With GLLB-SC, we obtain for trigermanium tetranitride (I4̄3d, No. 220) a calculated lowest direct bandgap of 2.748 eV.

Calculations on Na₂PdO₆ (R3̄, No. 148) with PBE (remark: doubtful: the gap is so narrow that the bands may be crossed or inverted) yield a calculated lowest direct bandgap of 0.355 eV.

Calculations on Li₂TaNbO₆ (C2, No. 5) (+1% uniaxial strain parallel to [010]) with HSE06@PBE yield a calculated lowest direct bandgap of 5.875 eV.

Calculations on Ba3ZrTi2O9 (P4mm) (+0.75% biaxial strain in the (001) plane) with r2SCAN yield a calculated lowest direct bandgap of 2.316 eV.

With HSE06@PBE, we obtain for InGa₃Al₂P₆ (Pm, No. 6) (+1.5% [010] uniaxial strain, lateral dimensions fixed) a calculated lowest direct bandgap of 2.243 eV.

Calculations on a 2D sheet of antimony monophosphide (in-plane strain: +4.5%, biaxial) with LDA yield a calculated lowest direct bandgap of 0.351 eV.

Calculations on SiGe₅P₈ (Pm, No. 6) with HSEsol yield a calculated lowest direct bandgap of 0.407 eV.

Calculations on InGa₂P₃ (I4̄m2, No. 119) (-3.6% [100] uniaxial strain, lateral dimensions fixed) with HSE06@PBE yield a calculated lowest direct bandgap of 1.956 eV.

Calculations on Ga2InN3 (R3) with r2SCAN yield a calculated lowest direct bandgap of 1.194 eV.

Calculations on PbF2 (Fm-3m) with PBE0 yield a calculated lowest direct bandgap of 6.658 eV. In experiments on PbF2 (Fm-3m), the band gap is 5.0 eV (cubic).

Calculations on CsAuCuCl₃ (Ama2, No. 40) with HSE06+D3(BJ)-ATM yield a calculated lowest direct bandgap of 2.402 eV.

With HSEsol, we obtain for sodium lanthanum titanate (Amm2, No. 38) a calculated lowest direct bandgap of 3.642 eV.

Calculations on KCu₂BN₂ (I4/mmm, No. 139) with PBE+D3 yield a calculated lowest direct bandgap of 0.732 eV.

Calculations on zinc metavanadate (C2, No. 5) with r2SCAN yield a calculated lowest direct bandgap of 2.951 eV. In the lab, ZnV2O6 (C2/m) shows a smallest direct gap of 2.6 eV (powder, diffuse reflectance).

With GW (G0W0@PBE), we obtain for caesium lead chloride (R3m, No. 160) (ε_biax = +1% in the (0001) plane, all other strains zero) a calculated lowest direct bandgap of 3.288 eV.

With PBEsol, we obtain for a 2D sheet of GST-124 a calculated lowest direct bandgap of 0.550 eV.